DFT results

* NbTi3ZrN5 [I4mm, No. 107], -1.2% biaxial strain in the (001) plane: rev-vdW-DF2 volume 10.2 Å³ per atom
* Pt3NiSi4 [Pm]: LAK volume 14.6 Å³ per atom
* karrooite (Ti2MgO5) [Cmcm, No. 63]: rigid-ion Morse (force field) volume 11.7 Å³ per atom [observed: volume = 11.37 Å³/atom (diffraction)]
* ordered Hf0.5Ti0.5VO4 [Cmm2, No. 35]: PBE volume 10.9 Å³ per atom